DFT results

Calculations on RbN3 [R-3m] with HSEsol yield a calculated smallest direct gap of 5.567 eV. Calculations on rock-salt InN [Fm-3m, cubic] with LDA yield a bulk modulus of 189 GPa. Measurements on it find a bulk modulus of 170 GPa (rocksalt). Calculations on As2SSe2 [C2/m, monoclinic] (at 2 gigapascals) with rev-vdW-DF2 (remark: doubtful: two programs disagree under rev-vdW-DF2) yield a hole mass (harmonic mean over directions) of 0.277 m_e. With HSE06, we obtain for SrPbTe2 [P4/mmm, tetragonal] a calculated band gap of 1.52 eV. Calculations on RhPt5 [P4/mmm] (+4.5% biaxial strain in the (001) plane, other dimensions held) with AM05 yield a calculated band gap of 0.00 eV. Calculations on FeIn3 [P42/mnm] (on the lattice of RuIn3) with r2SCAN+rVV10 yield a density of states within about 0.4 eV of the Fermi level of 0.441 states/eV per atom, a spin polarisation near the Fermi level of -0.79 % and a largest spin moment on one atom of 2.447 μB. Calculations on MgV3O8 [C2/m] with HSE06 yield a net magnetic moment of 0.08 μB per atom. Calculations on LiZn4As3 [R-3m] with HSE06 yield a calculated smallest direct gap of 0.844 eV. With r2SCAN+D3(BJ), we obtain for C6H14Cl4CoAs2 [P21/c] a net magnetic moment of 0.11 μB per atom. Calculations on Ag2CdGeS3Te [Cm, monoclinic] with HSE06 yield a calculated band gap of 1.18 eV. With HSE06, we obtain for Sc3Pt2Ag [P4/mmm, tetragonal] (remark: doubtful: it includes the strain energy of another functional's geometry) a formation energy of -1.04 eV per atom. With PBEsol, we obtain for RuNi7Ge4 [P-3m1, trigonal] a calculated band gap of 0.00 eV. Calculations on MgSn2HgSe4 [P2/m, monoclinic] with PET-OMat-S (machine-learned potential) yield a bulk modulus of 52 GPa. With MACE-MPA-0 (machine-learned potential), we obtain for Pb2CPNIBr [Pm, monoclinic] a formation energy of -0.28 eV per atom. Calculations on Sc4P3Bi [Pm-3m, cubic] with PBEsol yield a shear modulus (Hill average) of 56.05 GPa, a Young's modulus (Hill average) of 139.6 GPa, an elastic constant C11 of 213.9 GPa, an elastic constant C12 of 29.86 GPa, an elastic constant C44 of 39.75 GPa and a Poisson's ratio (Hill average) of 0.245. Calculations on LaLiCdAs2 [P3m1, trigonal] ((0001)-plane biaxial strain: +0.75%) with PBEsol yield a mean electron effective mass of 0.48 electron masses. Calculations on Hf3TaS2Te5Se [Pm] (-1.5% biaxial strain in the (010) plane) with LDA yield a density of states within about 0.4 eV of the Fermi level of 0.409 states/eV per atom. With MACE-MPA-0 (machine-learned potential), we obtain for Fe8GaC4 [I4/m, tetragonal] (remark: without LO-TO splitting) a highest zone-center phonon frequency of 556 cm⁻¹. With r2SCAN, we obtain for tetragonal GeS2 [I-42d, tetragonal] a shear modulus (Hill average) of 16.30 GPa, a Young's modulus (Hill average) of 39.87 GPa, an elastic constant C11 of 45.81 GPa, an elastic constant C12 of -1.28 GPa and an elastic constant C13 of 24.94 GPa. In experiments on GeS2 (amorphous), the shear modulus is 6.06 GPa (glass, listed for glass transition range) and the Young's modulus is 20 GPa. With PBEsol, we obtain for CoNi3Sn2 [P-3m1] (-1.2% biaxial strain in the (0001) plane) a volume of 13.1 Å³ per atom. Calculations on NiTa2O6 [Cmmm] with HSE06 (remark: not the ground state) yield a largest spin moment on one atom of 1.731 μB and a median energy of the optical transitions of 8.743 eV. As measured, NiTa2O6 (P42/mnm) has an ordered moment of 1.93 μB (for Ni, at 2 K, by neutron diffraction, on a powder). With PBEsol, we obtain for In3Al2GaN5As [Cm, monoclinic] (uniaxial strain ε = -1.5% along [010]) a density of states within about 0.4 eV of the Fermi level of 0.100 states/eV per atom, an energy relative to the unstrained cell of 1.736 meV/atom and a uniaxial stress, positive in tension of -2.352 GPa. Calculations on ScTiMn4 [F-43m] (spins up-up-down-down) with WC yield a density of states within about 0.2 eV of the Fermi level of 1.487 states/eV per atom and a largest spin moment on one atom of 0.010 μB. Calculations on CsPdC2N2Br [I4/mmm, tetragonal] with HSE06 yield a volume of 26.8 Å³ per atom.